We ran GW (G0W0@HSE06) on SnTiZrS₆ in No. 156 and found that its theoretical E_g (direct) is 1.802 eV.
We ran DFT (PBEsol) on GaBa₂O₃Br in No. 129 and found that its theoretical E_g (direct) is 2.101 eV.
We ran r²SCAN-L on Tl₂LaAcSe₂S₂ in No. 10 (applied [010]–[100] shear of +2.25%) and found that its theoretical E_g (direct) is 2.310 eV.
We ran HSE06+D3(BJ) on GaIn₃Se₂S₂ in No. 160 (P = 3 GPa) and found that its theoretical E_g (direct) is 1.610 eV.
When ZnCdO₂ in No. 21 is calculated with r²SCAN+D3(BJ)-ATM, the theoretical E_g (direct) is 0.363 eV.
We ran r²SCAN+rVV10 on SnZrMoSe₆ in No. 146 (remark: doubtful: the gap is so narrow that the bands may be crossed or inverted) and found that its theoretical E_g (direct) is 0.224 eV.
When zinc-blende cadmium selenide (+1.2% isotropic strain within the (110) plane) is calculated with AM05, the theoretical E_g (direct) is 0.436 eV. Experimentally, unstrained CdSe (zincblende, F-43m) has a band gap of 1.7 eV (300 K).
When Cd₅MgS₆ in No. 8 (under biaxial strain of -3.6% in the (010) plane, other dimensions fixed) is calculated with hybrid DFT (HSE06), the theoretical E_g (direct) is 2.575 eV.
When Al₃NAs₂ in No. 119 is calculated with M06-SX, the theoretical E_g (direct) is 1.194 eV.
When Li3PSSe3 in Cm is calculated with DD-PBE0, the theoretical E_g (direct) is 3.680 eV.
We ran r²SCANh on orthorhombic germanium monosulfide (under uniaxial strain of +0.8% in the [001] direction) and found that its theoretical E_g (direct) is 1.863 eV. When unstrained GeS (Pnma) is measured, the smallest direct gap is 1.59 eV (single crystal, 295 K, photoreflectance).
When Pb₂HfO₆ in No. 162 is calculated with r²SCANh, the theoretical E_g (direct) is 2.349 eV.